[r²SCAN] orthorhombic BaIrAl2 [Cmcm]: mean atomic volume = 24 Å³ per atom
[r2SCAN+rVV10] trigonal NiPt2 [P-3m1], non-spin-polarized: mean atomic volume = 14 Å³ per atom
[r2SCAN+rVV10] CaCd2P2 [P-3m1]: mean atomic volume = 22 Å³ per atom [measured: volume = 22.28 Å³/atom (diffraction)]
[r²SCAN] monoclinic Ti2BC [C2/m]: mean atomic volume = 11 Å³ per atom
[r²SCAN] cubic Ca6Ni16Ge7 [Fm-3m]: mean atomic volume = 14 Å³ per atom
[r2SCAN+rVV10] orthorhombic CdInBr3 [Cmcm]: mean atomic volume = 30 Å³ per atom
[r2SCAN+rVV10] orthorhombic CsCu2TaTe2S2 [Ama2]: mean atomic volume = 28 Å³ per atom
[r²SCAN] monoclinic Cu7ZnTa7TcN16 [C2/m]: mean atomic volume = 12 Å³ per atom